Simulation summary

Al1 As1 In2 P2 (I-4m2), under biaxial strain of +1.6% in the (001) plane by r2SCAN -> lattice parameter a 4.179 Å, c lattice constant 17.17 Å, density 4.358 g/cc, mean nearest-neighbor separation 2.503 Å, minimum first-shell distance around In 2.567 Å, longest In bond length in the first coordination shell 2.616 Å
Al1 Pd1 Sr2 (R3m) by r2SCAN -> lattice parameter a 4.381 Å, c lattice constant 25.00 Å, density 3.700 g/cc, mean nearest-neighbor separation 2.934 Å
Ga2 N1 Sb1 (Pmc2_1), external pressure of 2 GPa by r2SCAN -> lattice parameter a 3.665 Å, lattice parameter b 6.563 Å, c lattice constant 6.095 Å, density 6.235 g/cc, mean nearest-neighbor separation 2.148 Å, minimum first-shell distance around N 1.968 Å
C4 Si1 Ta1 Zr2 (P3m1), under biaxial strain of +1.5% in the (11-20) plane by r2SCAN -> lattice parameter a 3.434 Å, c lattice constant 11.56 Å, density 6.265 g/cc, mean nearest-neighbor separation 2.051 Å, minimum first-shell distance around C 1.987 Å, longest C bond length in the first coordination shell 2.217 Å
Sc2 Se3 (P2_1/m) by r2SCAN -> lattice parameter a 6.728 Å, lattice parameter b 3.865 Å, c lattice constant 9.745 Å, density 4.384 g/cc, mean nearest-neighbor separation 2.643 Å, β (conventional cell) 102.3 deg [experimental value: Sc2 Se3 (Sc2S3 type, orthorhombic, Fddd): density = 4.55 g/cm³ (298 K)]
Cd1 Mg2 Te4 Zn1 (P-4m2) by r2SCAN -> lattice parameter a 4.521 Å, c lattice constant 12.85 Å, density 4.660 g/cc, mean nearest-neighbor separation 2.754 Å, minimum first-shell distance around Mg 2.785 Å, longest Mg bond length in the first coordination shell 2.792 Å
B2 Ga3 N1 P4 (R3m) by r2SCAN -> lattice parameter a 3.459 Å, c lattice constant 43.12 Å, density 4.112 g/cc, mean nearest-neighbor separation 2.023 Å
La6Te4SO (C2/m) by r2SCAN -> lattice parameter a 23.50 Å, lattice parameter b 4.266 Å, c lattice constant 7.421 Å, density 6.538 g/cc, mean nearest-neighbor separation 2.983 Å, β (conventional cell) 108.2 deg
Ca1 Rh1 Si1 (P4/nmm) by PBEsol -> lattice parameter a 4.075 Å, c lattice constant 6.911 Å, density 4.950 g/cc, mean nearest-neighbor separation 2.623 Å
Hg2 S5 Zn3 (R3m), -1% [11-20] uniaxial strain by HSE06 -> lattice parameter a 3.964 Å, c lattice constant 49.22 Å, density 5.676 g/cc, mean nearest-neighbor separation 2.386 Å, minimum first-shell distance around S 2.333 Å, longest S bond length in the first coordination shell 2.523 Å
Cu3 Ir1 Mg4 (P4/mmm) by r2SCAN -> lattice parameter a 4.418 Å, c lattice constant 6.161 Å, density 6.628 g/cc, mean nearest-neighbor separation 2.687 Å
gray As (R-3m), -2% uniaxial strain along [11-20] by r2SCAN+D3(BJ) -> lattice parameter a 3.755 Å, density 5.743 g/cc, mean nearest-neighbor separation 2.495 Å, minimum first-shell distance around As 2.495 Å, longest As bond length in the first coordination shell 2.524 Å, avg. transverse strain εT 1.140 % [experimental value: unstrained As (R-3m): a = 3.76, c = 10.547 Å (299 K, diffraction); unstrained As (gray, rhombohedral, R-3m): density = 5720 kg/m³, or 5.72 g/cm³ (293 K)]
SnPbGe2 (Pmc21), -0.8% biaxial strain in the (001) plane by r2SCAN -> lattice parameter a 4.357 Å, lattice parameter b 7.558 Å, c lattice constant 7.256 Å, density 6.549 g/cc, mean nearest-neighbor separation 2.661 Å, minimum first-shell distance around Sn 2.641 Å
Sb1 Y1 Zr1 (I4/mmm) by r2SCAN -> lattice parameter a 4.276 Å, c lattice constant 16.66 Å, density 6.585 g/cc, mean nearest-neighbor separation 3.070 Å, average distance between Zr and its 8 nearest neighbours 3.049 Å [experimental value: a = 4.245 Å (powder X-ray diffraction)]
Cs2TeCl4I2 (I4/mmm), at 3 GPa by r2SCAN -> lattice parameter a 7.672 Å, c lattice constant 9.899 Å, density 4.497 g/cc, mean nearest-neighbor separation 2.869 Å, minimum first-shell distance around I 2.890 Å, longest I bond length in the first coordination shell 2.890 Å
Sb1 Sc1 (P6_3/mmc), external pressure of 2 GPa by r2SCAN -> lattice parameter a 4.113 Å, c lattice constant 6.902 Å, density 5.476 g/cc, mean nearest-neighbor separation 2.935 Å, minimum first-shell distance around Sc 2.935 Å, longest Sc bond length in the first coordination shell 2.935 Å
Au1 Ni5 Sn6 (R-3), under biaxial strain of -2.25% in the (0001) plane by r2SCAN -> lattice parameter a 6.808 Å, c lattice constant 15.69 Å, density 9.513 g/cc, mean nearest-neighbor separation 2.553 Å, minimum first-shell distance around Au 2.607 Å, longest Au bond length in the first coordination shell 2.755 Å
cristobalite-type PNO (I2_12_12_1) by r2SCAN -> lattice parameter a 4.441 Å, lattice parameter b 4.770 Å, c lattice constant 7.015 Å, density 2.725 g/cc, mean nearest-neighbor separation 1.570 Å, shortest distance between phosphorus and a neighbouring atom 1.558 Å
Hf2ZrTiO8 (Cmm2) by r2SCAN -> lattice parameter a 6.754 Å, lattice parameter b 6.776 Å, c lattice constant 6.336 Å, density 7.147 g/cc, mean nearest-neighbor separation 2.021 Å
Ni1 Rh2 Zn4 (I4/mmm) by r2SCAN -> lattice parameter a 5.738 Å, c lattice constant 6.010 Å, density 8.828 g/cc, mean nearest-neighbor separation 2.525 Å
Br4 O4 Sc3 V1 (Fmm2), external pressure of 1.5 GPa by r2SCAN+D3(BJ) -> lattice parameter a 7.002 Å, lattice parameter b 7.739 Å, c lattice constant 16.69 Å, density 4.181 g/cc, mean nearest-neighbor separation 2.207 Å, minimum first-shell distance around V 1.978 Å
In2 S3 (C2/m) by r2SCAN -> lattice parameter a 6.572 Å, lattice parameter b 11.39 Å, c lattice constant 6.593 Å, density 4.662 g/cc, mean nearest-neighbor separation 2.579 Å, β (conventional cell) 109.8 deg [experimental value: In2 S3 (β, I41/amd): density = 4.63 g/cm³ (300 K)]
La1 O6 Ra2 Sb1 (R-3), -0.75% [11-20] uniaxial strain by PBEsol -> lattice parameter a 6.148 Å, c lattice constant 15.07 Å, density 8.207 g/cc, mean nearest-neighbor separation 2.226 Å, minimum first-shell distance around Ra 2.936 Å, longest Ra bond length in the first coordination shell 3.221 Å
As2 Ca1 Mg3 N6 (P1) by r2SCAN -> lattice parameter a 5.075 Å, lattice parameter b 5.883 Å, c lattice constant 5.891 Å, density 3.776 g/cc, mean nearest-neighbor separation 1.898 Å